Computed values

BaPdZnGa [Cm] by optPBE-vdW => volume 25.3 Å³/atom
monoclinic Cu2Al2SeS3 [C2, no. 5] by r2SCAN => volume 19.1 Å³/atom
monoclinic ordered W0.5Mo0.5 [P21/m, no. 11] by AM05 => volume 15.5 Å³/atom
orthorhombic mercuric sulfate [Pmn21, no. 31] by r2SCAN => volume 12.8 Å³/atom; vs measured: volume 12.59 Å³/atom (diffraction)